Calculated properties

compound, space group, case, method, remark, result, measured
ordered GeSe₀.₅Te₀.₅, No. 26, -, optB88-vdW, doubtful: it includes the strain energy of another functional's geometry, formation energy from the elements -0.15 eV atom⁻¹, -
zincospiroffite (Zn₂Te₃O₈), -, -, PBEsol, -, unit-cell parameter a 12.57 angstrom; unit cell dimension b 5.209 angstrom; lattice parameter c 11.68 angstrom; mass density 5.648 g/cm^3; average nearest-neighbor distance 1.939 angstrom; β (conventional cell) 99.38 deg, "a = 12.673 Å (powder X-ray diffraction, on the paper's own axes)"
B2 iron rhodium, No. 221, "(110)-oriented surface, 6.3 Å thick film", LDA, -, work function 5.25 eV, -
YScAlN₃, No. 156, "neutral aluminum-on-yttrium antisite (Al_Y), 24-atom supercell", HSE06, -, calculated largest gap near E_F 1.784 eV; calculated E_LUMO − E_HOMO 1.784 eV, -
KMo₂AgC₂, No. 187, "neutral vacant molybdenum site (Va_Mo), 24-atom supercell", PBE, -, D(E) averaged from about 0.4 eV below to about 0.4 eV above E_F 0.582 states/eV per atom, -
Mo₈MnCoPt₂Ni₄, No. 139, -, PBEsol, -, formation energy from the elements -0.09 eV atom⁻¹, -
HfSiC₂, No. 156, "phosphorus-for-carbon substitution (P_C) (next to 1 Hf and 3 Si), 8.33% P-doped", SCAN, "doubtful: the moment doesn't fit the electron count, so bands are partly filled on this k-mesh", net spin magnetisation per cell 0.562 μB; largest on-site spin moment 0.084 μB, -
SrCaTi₂O₆, No. 121, "(100)-oriented surface, 10.9 Å thick film", rigid-ion Morse (force field), -, surface formation energy 1.58 J/m2, -
NbSnS4, P2/m, "sheet, 2 layers", PBE+D3(BJ), -, cleavage energy E_cl 0.42 J/m2, -
Zn₄SeSTe₂, No. 111, -, PBEsol, -, mass density 5.377 g/cm^3; average nearest-neighbor distance 2.443 angstrom; average bond length from Se to its 4 closest atoms 2.475 angstrom; average bond length from S to its 4 closest atoms 2.377 angstrom, -
Hf3InN4, Pm-3m, "neutral Hf vacancy, 32-atom cell", r²SCAN, -, D(E) averaged from about 0.4 eV below to about 0.4 eV above E_F 0.161 states/eV per atom, -
rhodium(III) oxide, No. 167, -, PET-OMat-S+D3(BJ) (machine-learned potential), -, atomic volume 10.6 Å³/atom, -
ordered Hf₀.₅Zr₀.₅S₂, No. 12, "free-standing 2D crystal, 1 monolayer", GLLB-SC, -, calculated VBM–CBM gap 2.23 eV, -
CdZnSSe, P3m1, "(11-20) surface, 8.1 Å film", LAK, doubtful: it includes the strain energy of another functional's geometry, surface formation energy 0.42 J/m2, -
BaCa₂PbO, No. 123, -, PBE, -, bulk modulus B_0 43 GPa, -
potassium tetrabromoplatinate(II), No. 123, "neutral vacant platinum site (Va_Pt), 28-atom supercell, +2.4% in-plane biaxial strain, (001)-oriented in the ordered crystal's frame, pure-element reservoirs", r²SCAN, doubtful: it includes the strain energy of another functional's geometry, ΔE_f 2.49 eV, -
In₃P₂Sb, No. 119, -, PBEsol, -, Hill shear modulus 26.09 GPa; Young's modulus E in the Hill approximation 67.84 GPa; C11 96.87 GPa; C12 28.92 GPa; C13 44.47 GPa; C33 79.27 GPa, -
CsRbCl2, P4/mmm, "(110) surface, 10.1 Å film", HSE06@PBE, -, calculated VBM–CBM gap 5.82 eV, -
GeBiSbTe₄, No. 160, "free-standing 2D crystal, 2 layers thick", optB88-vdW, doubtful, work function 4.56 eV, -
Cr₁₂CdHgGe₂, No. 202, -, PET-OMat-S (machine-learned potential), -, bulk modulus B_0 190 GPa, -
CaF2-type cobalt disilicide, -, "(111)-oriented surface, 6.1 Å thick film", PBE, -, D(E) averaged from about 0.2 eV below to about 0.2 eV above E_F 0.574 states/eV per atom, -
Ag₃In, -, "thin film exposing the (101̄0) face, thickness t ≈ 8 Å", LDA, -, work function 4.57 eV, -
ordered In₀.₅Ga₀.₅Sb, -, "thin film exposing the (112̄0) face, t ≈ 9 Å, outermost Sb atoms replaced with P", PBE, -, ionization potential (IP) 4.97 eV, -
cubic diamond (carbon), -, "(110)-oriented surface, H-terminated 3.8 Å slab", vdW-DF2, -, CBM depth below vacuum 0.98 eV, -
yttrium tantalate, No. 4, -, GW (G₀W₀@PBEsol), -, calculated VBM–CBM gap 4.67 eV, YTaO4 (phase not stated): optical gap 5.1 eV (absorbance spectrum)
Ni3Cu2Al5, P4/mmm, "(110) surface, 8.3 Å film", PBE, -, surface formation energy 1.34 J/m2, -
WSeTe, P63mc, "I substituting for Te, 1 in 8", LAK, doubtful: it includes the strain energy of another functional's geometry, ΔE_sub 1.50 eV, -
rock-salt HfN, Fm-3m, "Bi substituting for Hf, 1 in 16", PBE, -, unit-cell parameter a 4.576 angstrom; mean dopant-site bond length (CN = 6) 2.382 angstrom; change in average atomic volume 2.756 %, -
La₂NiSi₃, No. 187, "neutral vacant nickel site (Va_Ni), 24-atom host supercell, chemical potentials taken from the elemental phases", PET-OMat-S (machine-learned potential), -, ΔE_f 1.32 eV, -
SrCu₄As₂, No. 166, "(101̄0)-oriented surface, 4.9 Å thick film", PBE, -, average nearest-neighbor distance 2.509 angstrom; separation of the film's two opposite outermost atomic planes 4.872 angstrom; closest atom–atom distance 2.314 angstrom, -
ordered Si₀.₅Ge₀.₂₅Sn₀.₂₅, No. 160, -, PBE, doubtful, D(E) averaged from about 0.2 eV below to about 0.2 eV above E_F 0.062 states/eV per atom, -
Y₃InN₄, No. 166, "tin-for-yttrium substitution (Sn_Y) (site 1 of 2), 1 of 12 replaced", r²SCAN, -, calculated largest gap near E_F 0.811 eV; calculated E_LUMO − E_HOMO 0.000 eV, -